KFeTa2O6 in Fm-3m, cubic was studied in PBEsol (remark: not the ground state; without LO-TO splitting), where its highest-frequency Γ mode without LO–TO splitting equals 934 cm⁻¹.
C12H8O2S in C2/c, monoclinic (at 1 GPa) was studied in HSE06+D3, where its volume per atom equals 9.8 Å3/atom. When C12H8O2S (C2/c) at ambient pressure is measured, the volume is 10.61 Å³/atom (173 K, diffraction).